## Al$_8$TiC$_7$ in R$\bar{3}$m, #166
DFT (r2SCAN) results
heat of formation: -0.3 eV per atom

## Y$_6$PbGe$_2$S$_{14}$ in P3, #143
hybrid DFT (HSE06) results
calculated smallest valence-to-conduction band separation at the same k-point: 2.27 eV
calculated E$_g$ (with SOC): 2.07 eV

## TiBa$_3$O$_5$ in I4/mcm, #140, (1 0 0) slab
DFT (r2SCAN) results
γ$_{surf}$: 0.7 J/m2

## CaF$_2$ (calcium difluoride) in P4$_2$/mnm, #136
DFT (r2SCAN) results
calculated electronic band gap: 7.6 eV
lab value: CaF2 (Fm-3m): band gap 12.0 eV

## Bi$_2$O$_3$ (bismuth trioxide) in P$\bar{1}$, #2
r2SCAN+D4 results
shear modulus: 24 GPa
Young's modulus of elasticity: 60 GPa
lab value: Bi2O3 (β (tetragonal)): Young's modulus 90 GPa (490 nm film on fused quartz, (021) oriented, nanoindentation)

## Pd$_3$Te$_2$ in Cmcm, #63
DFT (r2SCAN) results
shear modulus: 28 GPa
Young's modulus of elasticity: 77 GPa

## Fr$_2$O (francium oxide) in P$\bar{3}$m1, #164
r2SCAN+rVV10 results
V/N: 35 A^3/atom

## K2Pt in I4/mcm
r2SCAN+rVV10 results
remark: the magnetic order is undecided
largest atom-resolved magnetic moment: 0.07 μB
saturation magnetic polarisation J$_s$: 0.03 T
unsigned degree of spin polarisation at E$_F$: 23 %

## Cd$_3$HgGe$_2$Si$_2$P$_8$ in P$\bar{4}$, #81
DFT (r2SCAN) results
calculated electronic band gap: 1.5 eV

## orthorhombic GeS in Pnma
r2SCAN+rVV10 results
compression modulus: 33 GPa
lab value: bulk modulus 40.7 GPa (alpha-SnS type)

## SrCu2O4 in I41/a
hybrid DFT (HSE06) results
V/N: 12 A^3/atom

## AsO in P21/c
hybrid DFT (HSE06) results
calculated smallest valence-to-conduction band separation at the same k-point: 1.10 eV
calculated E$_g$ (with SOC): 1.10 eV